| compound | space group | system | method | remark | result | experimental value |
|---|---|---|---|---|---|---|
| Ca$_2$O$_6$TiZr | P4/mmm, #123 | at 4.5 GPa | DFT (PBEsol) | doubtful | mean electron mass 0.63 m_e | - |
| CuInO$_4$Sc$_2$ | P$\bar{6}$m2, #187 | - | DFT (PBE) | - | calculated band gap 0.0 eV | - |
| AlInN$_2$ | Cm, #8 | -1.2% biaxial strain in the (100) plane | HSE06@PBE | - | calculated band gap 2.4 eV | Al0.5In0.5N (alloy, wurtzite, P63mc): optical gap 2.56 eV (film, sputtered on sapphire, degenerate n-type 10^20-10^21 cm-3, Burstein-Moss shifted) |
| Au3Ga | Pm-3m | - | PET-OMat-S (machine-learned potential) | - | volume 18 Å³/atom | - |
| NiVZn | Imm2, #44 | - | PET-OMat-S (machine-learned potential) | - | shear modulus (Hill average) 50.83 GPa; Young's modulus (Hill average) 138.0 GPa; Poisson's ratio (Hill average) 0.357; longitudinal speed of sound in a polycrystal 5.431 km/s; transverse speed of sound in a polycrystal 2.559 km/s; elastic Debye temperature 369.6 K | - |
| RuCoAl2 | P4/mmm | - | DFT (PBEsol) | without LO-TO splitting | top optical phonon 386 cm-1 | - |
| TiGa3N4 | Pm-3m | - | SevenNet-0 (machine-learned potential) | without LO-TO splitting | top optical phonon 413 cm-1 | - |
| MgOS | R3, #146 | - | PBE+D3(BJ) | - | calculated band gap 2.1 eV | - |
| PtS (platinum(II) sulfide) | - | freestanding sheet | SevenNet-0 (machine-learned potential) | - | lowest optical phonon at the zone centre (negative if imaginary) 62.65 cm⁻¹ | - |
| FeMnNi$_6$ | P4/mmm, #123 | +0.75% biaxial strain in the (001) plane | DFT (PBE) | - | density of states within about 0.2 eV of the Fermi level 0.721 states/eV per atom; spin polarisation near the Fermi level -42.85 %; largest spin moment on one atom 3.376 μB; energy relative to the unstrained cell 0.827 meV/atom; mean in-plane stress, positive in tension 1.701 GPa | - |
| AlB$_2$N$_3$ | R32, #155 | - | HSE06 hybrid DFT | - | calculated band gap 3.4 eV | - |
| AgNO$_3$ (silver nitrate) | R3m, #160 | - | PBEsol+D3 | - | mean electron mass 0.80 m_e | - |
| beta-tridymite SiO2 | P63/mmc | -3% uniaxial strain along [1-100] | Tersoff (force field) | - | energy relative to the unstrained cell 3.993 meV/atom; uniaxial stress, positive in tension -2.345 GPa | - |
| CsLiOS | P3m1, #156 | - | r2SCAN meta-GGA | doubtful | hole mass (harmonic mean over directions) 5.530 m_e | - |
| wurtzite gallium nitride | P6$_3$mc, #186 | - | PBE+D3(BJ) | without LO-TO splitting | top optical phonon 671 cm-1 | highest zone-centre phonon 692 cm⁻¹ (300 K, inelastic x-ray scattering) |
| CSi$_3$ | P$\bar{4}$m2, #115 | +4.5% shear strain between [100] and [001] | MEAM (force field) | - | energy relative to the unstrained cell 8.274 meV/atom; shear stress 3.860 GPa | - |